First-principles data

PBEsol on HSE06 bands + SOC gives 2H-molybdenum ditelluride (uniaxially strained by +1% along [11-20]) an orientation-averaged electron mobility at 300 K of 133.4 cm²/(V s), an electron mobility parallel to the applied stress at 300 K of 120.5 cm²/(V s), an average μe perpendicular to the stress direction at T = 300 K of 139.8 cm²/(V s), a μp at 300 K (isotropic average) of 81.22 cm²/(V s), a hole mobility along the stress direction at 300 K of 101.7 cm²/(V s) and an average hole mobility perpendicular to the stress at 300 K of 70.97 cm²/(V s).
r²SCAN predicts that ZrCu5 [F-43m] has a ΔEf of -0.14 eV/atom.
GGA-PBEsol gives KBiO2 [C2/c, no. 15] (biaxial ε∥ = +3%, (010) plane) a volume per atom of 19.4 Å^3/atom. Experiment gives unstrained KBiO2 (C2/c) a volume of 18.92 Å³/atom (diffraction).
Stillinger-Weber (force field) predicts that Hg3Zn2Se5 [R3m, no. 160] (remark: without LO-TO splitting) has a highest Γ-point phonon frequency of 319 cm⁻¹.